When Gd₂W₂O₉ (No. 14) is calculated with r2SCAN+U, the volume is 12.4 Å³ per atom. We ran r2SCAN on NiFeS4 (P21/c) and found that its volume is 14.2 Å³ per atom. When Mn₃Ni₂RhP₃ (No. 38) is calculated with r2SCAN, the volume is 12.4 Å³ per atom. We ran r2SCAN+rVV10 on KAuO (I4/mmm) and found that its volume is 21.1 Å³ per atom. We ran r2SCAN on Sc₄HgS₂ (No. 63) and found that its volume is 20.2 Å³ per atom. We ran r2SCAN on Zr₄₀Si₁₀N₁₉Cl (No. 8) (spin-unpolarized) and found that its volume is 15.5 Å³ per atom. When ZrGa3 (I4/mmm) is measured, the volume is 17.21 Å³/atom (diffraction). When ZrGa₃ (No. 139) is calculated with r2SCAN, the volume is 17.2 Å³ per atom. We ran r2SCAN on VCo₄Be₃ (No. 229) and found that its volume is 9.3 Å³ per atom.